First-principles data

Q: What does r2SCAN give for CeAuGe (space group P63/mmc)?
A: The atomic volume is 23.3 Å3/atom.
Experiment gives CeAuGe (P63mc) a volume of 22.79 Å³/atom (diffraction).

Q: What does r2SCAN give for Mg8Cu2Au (space group C2/m)?
A: The atomic volume is 18.9 Å3/atom.

Task: estimate the r2SCAN result for HfAsS (space group Immm).
Answer: atomic volume 18.9 Å3/atom

Q: What does r2SCAN give for Pd8SnAs2 (space group C2/m)?
A: The atomic volume is 16.1 Å3/atom.

Task: estimate the r2SCAN+U+rVV10 result for CsPbFe2Br8 (space group Cm).
Answer: atomic volume 36.1 Å3/atom

Task: estimate the r2SCAN result for Pd8AlTe2 (space group C2/m).
Answer: atomic volume 16.6 Å3/atom

Task: estimate the r2SCAN+U result for Na2CuHgF6 (space group P2_1/c).
Answer: atomic volume 13.3 Å3/atom

Task: estimate the r2SCAN result for Mg4Pd2PtAu (space group R-3m).
Answer: atomic volume 16.1 Å3/atom

Task: estimate the r2SCAN result for Nb5As4 (space group I4/m).
Answer: atomic volume 18.9 Å3/atom

Q: What does r2SCAN give for La2Ir5P2 (space group P4/mmm)?
A: The atomic volume is 17.6 Å3/atom.

Task: estimate the r2SCAN result for MgTiPd2Al2 (space group P-3m1).
Answer: atomic volume 15.9 Å3/atom

Q: What does r2SCAN give for K3ReF8 (space group P63mc)?
A: The atomic volume is 15.4 Å3/atom.

Q: What does r2SCAN+rVV10 give for LiGa4AlTe8 (space group P-42m)?
A: The atomic volume is 30.6 Å3/atom.

Task: estimate the r2SCAN result for PdZnAl (space group I4mm).
Answer: atomic volume 14.2 Å3/atom

Task: estimate the r2SCAN result for Ca5SiO4(PO4)2 (space group P2_12_12_1).
Answer: atomic volume 13.1 Å3/atom

Task: estimate the r2SCAN result for Tl2SeCl2F4 (space group I4/mmm).
Answer: atomic volume 20.8 Å3/atom